| crystal | space group | case | method | remark | result | experiment |
|---|---|---|---|---|---|---|
| NiPdV(110) | Imm2 | 6.5 Å thick | GGA-PBEsol | doubtful: it includes the strain energy of another functional's geometry | surface formation energy 2.44 J/m2 | - |
| AlGa₂PAs₂(100) | I4̄m2 | 5.9 Å thick | r²SCAN | doubtful: it includes the strain energy of another functional's geometry | surface formation energy 0.87 J/m2 | - |
| face-centered cubic cobalt(111) | - | 6.1 Å thick | DFT-LDA | doubtful: it includes the strain energy of another functional's geometry | surface formation energy 2.72 J/m2 | Co (Fm-3m): mean surface energy 2.282 J/m² (high temperature, near melting point) |
| NbZr₃C₄ | R3̄m | Hf on the Nb site (Hf(Nb)), 1 out of 4 | r²SCAN | - | substitutional energy -0.99 eV | - |
| PtSnS₂Se₂ | P3m1 | Sb on the S site (Sb(S)) (site 2 of 2), 1 out of 8 | BLYP | doubtful: it includes the strain energy of another functional's geometry | substitutional energy 1.89 eV | - |
| ZnHgCdS₃ | P3m1 | neutral Zn vacancy (V(Zn)), periodic cell with 24 atoms | GGA-PBE | - | avg. 1NN radial relaxation around the defect (+ outward, − inward) 0.029 Å; maximum displacement of a host atom from its unrelaxed position 0.168 Å | - |
| LiNbO3 | - | (10-11) film, about 9 Å thick, with S for the outermost O | optB88-vdW | - | VBM depth below vacuum 6.89 eV | - |
| HfO2 | Pca21 | - | HSE06@PBE | - | calculated Eg (direct) 6.527 eV | HfO2 (monoclinic, P21/c): smallest direct gap 5.61 eV (powder, 300 K, diffuse reflectance) |